Computed values

Compound & Space group & System & Method & Result & experiment \\
\hline
Sn$_{2}$Au$_{4}$Ca$_{3}$ & C2/m & - & r2SCAN meta-GGA & width of hyperbolic range 0.00 eV; mean interband ε2 from 800 to 2500 nm 28 & - \\
Sc$_{3}$As$_{2}$ & Pnma & - & r2SCAN meta-GGA & colour CIELAB (L*) 64; colour CIELAB (a*) -2; colour CIELAB (b*) -7; colour CIELAB (C*) 7 & - \\
MnRbSb & P4/nmm & - & r2SCAN+rVV10 & bulk modulus 25 GPa & - \\
Zn$_{3}$Mn$_{3}$As$_{4}$O$_{16}$ & P2$_{1}$/c & - & HSE06 hybrid DFT & calculated band gap 3.19 eV & - \\
Mn$_{5}$CuO$_{12}$ & C2/m & - & r2SCAN+U+rVV10 & magnetisation 0.87 T & - \\
C$_{10}$H$_{14}$O$_{3}$S$_{2}$ & P2$_{1}$ & - & r2SCAN+rVV10 & gap slope with pressure -105 meV/GPa; calculated gap slope with log volume 1.31 eV; calculated least direct gap slope with log volume 0.48 eV; hydrostatic bulk modulus 12.4 GPa & - \\
RhMg$_{2}$NaH$_{8}$ & P-3m1 & - & r2SCAN meta-GGA & distance to the next valence band 1.78 eV & - \\
TaAm$_{2}$CeO$_{6}$ & P2$_{1}$/c & - & r2SCAN+U & mean Bader basin volume (Ce) 17.5 Å³; mean Bader basin volume (Am) 20.2 Å³; mean Bader basin volume (Ta) 9.2 Å³; mean Bader basin volume (O) 13.4 Å³ & - \\
InSc$_{6}$S$_{3}$ & P2$_{1}$/m & - & r2SCAN meta-GGA & electrons per atom (filled shells, S 3p) 4.7; band centre from the Fermi level (filled shells, S 3p) -5.41 eV & - \\
SrFe$_{3}$O$_{13}$P$_{3}$ & P2$_{1}$/m & - & r2SCAN+U shifted to the HSE06 gap & onset of direct absorption at 1 per μm 3.64 eV; calculated onset above band gap 0.33 eV; onset of direct absorption at 10 per μm 3.94 eV; direct absorption at 589 nm 0.00 per μm; efficiency of an ideal solar cell 0.5 μm thick by direct absorption 0.8 % & - \\
AlZrHf$_{2}$ & P4/mmm & - & r2SCAN meta-GGA & interband ε2 (3 eV) 14; interband ε2 (5 eV) 7.3 & - \\
ScCe$_{3}$K$_{4}$S$_{8}$ & R-3m & - & r2SCAN+rVV10 & other spins edge below the valence band top 0.03 eV; other spins edge above the conduction band bottom 0.04 eV & - \\
Ir$_{2}$RhY$_{4}$ & R-3m & - & r2SCAN meta-GGA & permittivity at 633 nm (ε1) -3.6; permittivity at 633 nm (ε2) 18 & - \\
ordered TlTe$_{0.5}$S$_{1.5}$ & Pnma & - & r2SCAN + SOC & r2SCAN gap with the coupling 1.29 eV & smallest direct gap = 1.61 eV (UV/Vis/NIR absorption) \\
Pt$_{4}$PdCa$_{2}$Si$_{3}$ & P-4m2 & - & r2SCAN meta-GGA & states at Fermi level with spin-orbit coupling 0.55 per eV per atom & - \\
Cu3Ag & Pmma & - & r2SCAN meta-GGA & bulk modulus 142 GPa & - \\
PdMnCs$_{2}$Br$_{6}$ & Fm-3m & - & r2SCAN+U+rVV10 & electrons per atom (filled shells, Cs 5p) 6.0; band centre from the valence band top (filled shells, Cs 5p) -6.84 eV; electrons per atom (filled shells, Mn 3d) 5.2; band centre from the valence band top (filled shells, Mn 3d) -3.51 eV; electrons per atom (filled shells, Pd 4d) 8.8; band centre from the valence band top (filled shells, Pd 4d) -2.10 eV & - \\
PaAc3K3S8 & R-3m & - & r2SCAN+rVV10 & mean Bader charge (K) 0.82 e; mean Bader charge (Ac) 2.07 e; mean Bader charge (Pa) 2.24 e; mean Bader charge (S) -1.36 e & - \\
Li2CmMo4PoO16 & P-4 & - & r2SCAN meta-GGA & sizes of spin moments (with spin-orbit coupling, Cm) 6.28 μB & - \\
Pd$_{3}$MgLa$_{2}$Ge$_{4}$ & P-4m2 & - & r2SCAN meta-GGA & plasma frequency 4.40 eV; rms Fermi velocity 6.05 ×10⁵ m/s; resistivity times mean free path 16.1 ×10⁻¹⁶ Ω m²; lowest plasma frequency 3.13 eV; highest plasma frequency 4.92 eV; resistivity times mean free path along best axis 13.2 ×10⁻¹⁶ Ω m² & - \\
CsBiSnS3 & P21/m & 119Sn Mössbauer spectrum & r2SCAN+rVV10 & isomer shift against CaSnO3 or SnO2 (Sn) 2.75 mm/s; quadrupole splitting (Sn) 1.18 mm/s; field gradient Vzz (Sn) -14.2 ×10²¹ V/m²; field gradient's asymmetry (Sn) 0.03 & - \\
Sr2Cu4GaSn3 & P-4m2 & - & r2SCAN meta-GGA & field gradient Vzz (Sr) 1.93 ×10²¹ V/m²; field gradient's asymmetry (Sr) 0.30; quadrupole coupling size (Sr) 14.2 MHz; highest NQR line (Sr) 2.35 MHz; field gradient Vzz (Ga) -4.82 ×10²¹ V/m²; field gradient's asymmetry (Ga) 0.00 & - \\
Zr2Ni9Sn & P4/mmm & - & r2SCAN meta-GGA & plasma frequency 1.92 eV; rms Fermi velocity 3.33 ×10⁵ m/s; resistivity times mean free path 47.3 ×10⁻¹⁶ Ω m²; lowest plasma frequency 0.87 eV; highest plasma frequency 2.27 eV; resistivity times mean free path along best axis 34.1 ×10⁻¹⁶ Ω m² & - \\
Ce$_{2}$Se$_{3}$O$_{9}$ & Pnma & - & HSE06 hybrid DFT & calculated least direct gap 3.89 eV & - \\